Calculated properties

According to BLYP, C2Rh6S2Sc (No. 6) has a mean atomic volume of 14.9 Å^3/atom.
According to DFT-PBEsol, ZrSi2 (Fddd) (-1.5% biaxial strain in the (001) plane) has a mean atomic volume of 15.8 Å^3/atom. In the lab, unstrained ZrSi2 (Cmcm) shows a volume of 16.79 Å³/atom (diffraction).
At the PET-OMAD-S (machine-learned potential) level, Hf3O8Sn (No. 25) (-1% uniaxial strain along [100]) shows a mean atomic volume of 11.0 Å^3/atom.
At the DFT-PBEsol level, Pt4Se7Te (No. 8) shows a mean atomic volume of 20.4 Å^3/atom.
At the GFN1-xTB (tight binding) level, Al3As3InP (No. 6) shows a mean atomic volume of 22.6 Å^3/atom.
According to revTPSS, rutile GeO2 (No. 136) (+2% biaxial strain in the (001) plane) has a mean atomic volume of 9.6 Å^3/atom. In experiments on unstrained GeO2 (P42/mnm), the volume is 9.26 Å³/atom (diffraction).
According to DFT-PBE, ZrTi3Si3Ge (Pm) has a mean atomic volume of 16.0 Å^3/atom.
At the PET-OMat-S (machine-learned potential) level, Ge2NiZr (No. 26) shows a mean atomic volume of 16.7 Å^3/atom.
At the MACE-MPA-0 (machine-learned potential) level, CsGaOS (No. 25) shows a mean atomic volume of 24.3 Å^3/atom.
According to PET-OMat-S (machine-learned potential), FeNiB2 (Pmn21) (remark: doubtful: it relaxed to a cell whose proportions differ from the given one's by over 8%) has a mean atomic volume of 7.9 Å^3/atom.
According to DFT-PBE, Ni4TaTi (No. 216) has a mean atomic volume of 12.8 Å^3/atom.
According to PET-OMat-S (machine-learned potential), AsFe4 (No. 215) has a mean atomic volume of 15.5 Å^3/atom.
At the DFT-PBEsol level, Co3NiSi8 (Cmmm) (-1.5% biaxial strain in the (001) plane) shows a mean atomic volume of 12.4 Å^3/atom.
At the MACE-MPA-0 (machine-learned potential) level, MoO9W2 (No. 65) (+1.6% biaxial strain in the (100) plane) shows a mean atomic volume of 16.1 Å^3/atom.
At the DFT-r2SCAN level, HfN2Zr (No. 59) shows a mean atomic volume of 11.8 Å^3/atom.
At the PET-MAD-S 1.6+D3(BJ) (machine-learned potential) level, wurtzite BP shows a mean atomic volume of 11.6 Å^3/atom. Experimentally, BP (F-43m) has a volume of 11.77 Å³/atom (diffraction).
At the DFT-PBE level, W2Co2CS (Pmn21) (+2% uniaxial strain along [010]) shows a mean atomic volume of 11.4 Å^3/atom.
According to DFT-PBEsol, GdCoNi4 (Cmmm) has a mean atomic volume of 13.2 Å^3/atom.
According to DFT-PBEsol, O6Pb2TiZr (No. 25) (+1% biaxial strain in the (001) plane) has a mean atomic volume of 13.7 Å^3/atom.
At the GFN1-xTB (tight binding) level, GeSi2N4 (Cc) shows a mean atomic volume of 10.9 Å^3/atom.
At the DFT (LDA) level, AsBrZn2 (No. 156) (+1.5% biaxial strain in the (11-20) plane) shows a mean atomic volume of 24.1 Å^3/atom.
According to PET-OMAD-S (machine-learned potential), Bi2GeSnTe5 (No. 1) (P1 order with 44% unlike pairs) has a mean atomic volume of 32.2 Å^3/atom.
At the DFT (LDA) level, AlNbO4 (No. 115) shows a mean atomic volume of 9.6 Å^3/atom.
At the DFT (LDA) level, NbS4Sn (No. 187) shows a mean atomic volume of 19.3 Å^3/atom.